Q: What does LDA give for hexagonal La₃CuSnSe₇ in P6₃ (-4.5% uniaxial strain along [11-20])?
A: The computed E_g (direct) is 1.045 eV.

Task: estimate the r2SCAN result for monoclinic InB₃As₂Sb₂ in C2.
Answer: maximum zone-centre phonon frequency ω_max of the modelled cell 585.8 cm⁻¹

Task: estimate the r2SCAN result for cubic Cu₇Ag in Fm3̄m.
Answer: electronic density of states near the Fermi level (within about 0.2 eV) 0.300 states/eV per atom

Q: What does LDA give for rhombohedral Zn₂InGa₃O₈ in R3̄m (remark: doubtful)?
A: The harmonic mean of the directional hole effective masses is 2.564 m_e.

Q: What does PBEsol give for monoclinic dimagnesium tricarbide in C2/m?
A: The computed E_g (direct) is 2.401 eV.

Task: estimate the LDA result for monoclinic Ca₂In₃GaTe₈ in Pm.
Answer: CBM effective mass 0.29 m_e

Task: estimate the HSE06 result for HfNi2P2 in P-3m1.
Answer: E_form -0.93 eV atom⁻¹

Task: estimate the rev-vdW-DF2 result for FeNi4Ge3 in P4/mmm.
Answer: total magnetic moment per atom 0.42 Bohr magnetons per atom

Task: estimate the LDA result for tetragonal HgSc₂Se₄ in P4̄2m.
Answer: E_form -1.02 eV atom⁻¹

Task: estimate the HSE06 result for rhombohedral ZnAlAsS in R3m (-2.4% biaxial strain in the (0001) plane).
Answer: computed band-gap energy 2.26 eV

Q: What does PBEsol+SOC give for BaMgInSn2 in I-4m2?
A: The electronic density of states near the Fermi level (within about 0.2 eV) is 0.370 states/eV per atom.

Task: estimate the GAM result for cubic HfPtCuZn in F4̄3m (on the lattice of TaPtCuZn) (remark: without LO-TO splitting).
Answer: highest Γ-point phonon frequency 201 cm⁻¹

Task: estimate the r2SCAN result for tetragonal LaRuGe in P4/nmm.
Answer: electronic density of states near the Fermi level (within about 0.4 eV) 0.674 states/eV per atom

Task: estimate the optB86b-vdW result for tetragonal Ti₃MoC₂N₂ in P4mm.
Answer: electronic density of states near the Fermi level (within about 0.2 eV) 0.435 states/eV per atom

Q: What does optB86b-vdW give for Sc3WRu4 in P4/mmm?
A: The electronic density of states near the Fermi level (within about 0.2 eV) is 0.463 states/eV per atom.

Q: What does LDA give for MoRuRhSi in I4/mmm (remark: doubtful: it includes the strain energy of another functional's geometry)?
A: The MoRu₂Si–MoRh₂Si mixing energy (P4/mmm endmembers as reference) is -28.68 meV per atom.

Task: estimate the r2SCAN result for rhombohedral BaSr₂Tl₄O₉ in R32 (remark: without LO-TO splitting).
Answer: highest Γ-point phonon frequency 570 cm⁻¹

Task: estimate the PBEsol result for orthorhombic MnCoPtAu in Pmmm (remark: not the ground state).
Answer: electronic density of states near the Fermi level (within about 0.4 eV) 1.075 states/eV per atom, arithmetic mean of the Voigt and Reuss shear moduli 86.97 GPa, E_VRH 226.7 GPa, maximum zone-centre phonon frequency ω_max of the modelled cell 254.2 cm⁻¹, largest local magnetic moment (spin contribution) 3.665 Bohr magnetons and Poisson's ratio (Hill) 0.303

Task: estimate the r2SCAN+D4 result for orthorhombic zinc orthosilicate in Cmc2₁.
Answer: atomic volume 8.9 A^3/atom
In the lab, Zn2SiO4 (R-3) shows a volume of 12.52 Å³/atom (diffraction).

Q: What does PET-OMAD-S (machine-learned potential) give for ZnHgSeTe in P3m1 (+3% biaxial strain in the (001) plane, other dimensions held) (remark: without LO-TO splitting)?
A: The highest Γ-point phonon frequency is 201 cm⁻¹.

Q: What does r2SCAN give for orthorhombic ordered CdSe₀.₂₅Te₀.₇₅ in Cmmm?
A: The E_form is -0.44 eV atom⁻¹.

Task: estimate the MACE-MPA-0 (machine-learned potential) result for tetragonal Zr₂ZnAl in P4/mmm.
Answer: arithmetic mean of the Voigt and Reuss shear moduli 47.59 GPa, E_VRH 123.5 GPa, stiffness matrix element C11 139.6 GPa, stiffness matrix element C12 73.15 GPa, stiffness matrix element C13 85.22 GPa and stiffness matrix element C33 150.0 GPa

Task: estimate the SCAN result for tetragonal InAlPSb in P4̄m2.
Answer: harmonic mean of the directional hole effective masses 0.140 m_e

Q: What does HSE06 give for tetragonal Ag₂CuRu in P4mm (remark: without LO-TO splitting)?
A: The highest Γ-point phonon frequency is 212 cm⁻¹.